Simulation summary

| crystal | symmetry | case | theory | remark | result | experiment |
|---|---|---|---|---|---|---|
| ZnMg₂CdTe₄ | Pmm2 | - | DFT (LDA) | - | hole effective mass m_h* harmonically averaged over directions 0.276 m0 | - |
| baddeleyite-type TiO₂ | P2₁/c | +3% uniaxial strain along [010], other dimensions held | mBEEF | - | hole effective mass m_h* harmonically averaged over directions 1.118 m0 | unstrained TiO2 (anatase, I41/amd): hole mass = 0.8 m_e |
| ZnCaAsI | R-3m | - | SOGGA | - | hole effective mass m_h* harmonically averaged over directions 0.268 m0 | - |
| K₂CAs₂ | C2/m | - | DFT-PBEsol | - | hole effective mass m_h* harmonically averaged over directions 0.969 m0 | - |
| WSe₂ | P-6m2 | - | r2SCAN+D3(BJ) | - | hole effective mass m_h* harmonically averaged over directions 1.057 m0 | WSe2 (monolayer, P63/mmc): hole mass = 0.45 m_e (monolayer, temperature dependence of Shubnikov-de Haas oscillation amplitude) |
| ZnSb₂O₆ | C2/m | on the lattice of ZnV2O6 | DFT (r2SCAN) | doubtful | hole effective mass m_h* harmonically averaged over directions 1.325 m0 | - |
| C9H3BCl4F2N2 | P-1 | at 1.5 GPa | HISS | doubtful | hole effective mass m_h* harmonically averaged over directions 3.346 m0 | - |
| PdCaO₃ | P6₃mc | on the lattice of CaNiO3 | HLE17 | - | hole effective mass m_h* harmonically averaged over directions 2.375 m0 | - |
| C₄Se₆ | P2₁/c | at 4 GPa | r2SCAN+D3(BJ) | - | hole effective mass m_h* harmonically averaged over directions 0.694 m0 | - |
| Xe | P6₃/mmc | - | DFT (LDA) | - | hole effective mass m_h* harmonically averaged over directions 1.107 m0 | - |
| CdGeIn₂O₅ | P3m1 | - | TASK | - | hole effective mass m_h* harmonically averaged over directions 1.787 m0 | - |
| As₃N₅ | C2/c | at 10 GPa | DFT-PBEsol | - | hole effective mass m_h* harmonically averaged over directions 0.738 m0 | - |
| kyanite (Al₂SiO₅) | - | - | DFT (r2SCAN) | - | hole effective mass m_h* harmonically averaged over directions 2.407 m0 | - |
| TiCdK₂O₄ | I-4 | +2.25% shear strain between [001] and [110] | DFT (r2SCAN) | doubtful | hole effective mass m_h* harmonically averaged over directions 5.644 m0 | - |
| LaPbNaBr₆ | P3 | - | DFT-PBEsol | - | hole effective mass m_h* harmonically averaged over directions 1.068 m0 | - |
| C₂F₆Zn | P2₁/c | at 2 GPa | HLE17 | doubtful | hole effective mass m_h* harmonically averaged over directions 4.413 m0 | - |
| CH6BF4N3 | R3m | at 4 GPa | r2SCAN+D3(BJ) | - | hole effective mass m_h* harmonically averaged over directions 2.784 m0 | - |
| CdI2-type NiO₂ | - | +2.25% shear strain between [11-20] and [1-100] | r2SCAN+rVV10 | doubtful | hole effective mass m_h* harmonically averaged over directions 3.080 m0 | - |
| Ag₂SbAlTe₄ | C2 | - | DFT-PBEsol | doubtful: it relaxed to a cell whose proportions differ from the given one's by over 8% | hole effective mass m_h* harmonically averaged over directions 0.409 m0 | - |
| trigonal Se | P3121 | - | MS2 | - | hole effective mass m_h* harmonically averaged over directions 0.420 m0 | hole mass = 1.4 m_e (trigonal, density-of-states) |
| Al₄CO₄ | Cmc2₁ | - | r2SCAN+D4 | doubtful | hole effective mass m_h* harmonically averaged over directions 5.146 m0 | - |
| SnAl₂Se | I-42d | - | hybrid DFT (HSE06) | doubtful | hole effective mass m_h* harmonically averaged over directions 0.487 m0 | - |
| ScNaO₂ | R-3m | - | PBEsol+U | doubtful | hole effective mass m_h* harmonically averaged over directions 0.897 m0 | - |
| InSe | - | two-dimensional (2D) nanosheet, +1.6% uniaxial strain along a shortest lattice vector, other dimensions held | PBEsol+D3(BJ) | doubtful | hole effective mass m_h* harmonically averaged over directions 3.926 m0 | - |
| CO2 | Pnma | - | rVV10 | - | hole effective mass m_h* harmonically averaged over directions 3.660 m0 | - |
| LiScBaTe₃ | P2₁/m | - | WC | doubtful | hole effective mass m_h* harmonically averaged over directions 0.497 m0 | - |
| N | P6₃/mmc | - | r2SCAN+rVV10 | doubtful | hole effective mass m_h* harmonically averaged over directions 3.333 m0 | - |
| KRbBrI | P4/mmm | - | DFT-PBEsol | - | hole effective mass m_h* harmonically averaged over directions 1.120 m0; shear modulus (VRH average) 6.40 GPa; Young's modulus E in the Hill approximation 16.46 GPa; C11 21.78 GPa; C12 13.91 GPa | - |
| GaZn₂AgS₄ | Ama2 | - | r2SCAN-L | - | hole effective mass m_h* harmonically averaged over directions 0.513 m0 | - |
| SeO₃ | Cmcm | - | rev-vdW-DF2 | doubtful | hole effective mass m_h* harmonically averaged over directions 3.183 m0 | - |
| ZnNaCsS₂ | C2/c | -3% uniaxial strain along [100] | DFT (r2SCAN) | - | hole effective mass m_h* harmonically averaged over directions 0.898 m0; total energy per atom referenced to zero strain 1.486 meV/atom; uniaxial stress σ (positive in tension) -0.591 GPa | - |
| BaNa₄As₂ | R-3m | +3% biaxial strain in the (10-10) plane, other dimensions held | DFT (r2SCAN) | - | hole effective mass m_h* harmonically averaged over directions 0.362 m0; total energy per atom referenced to zero strain 9.822 meV/atom; average of the two in-plane principal stresses (tension taken as positive) 1.747 GPa | - |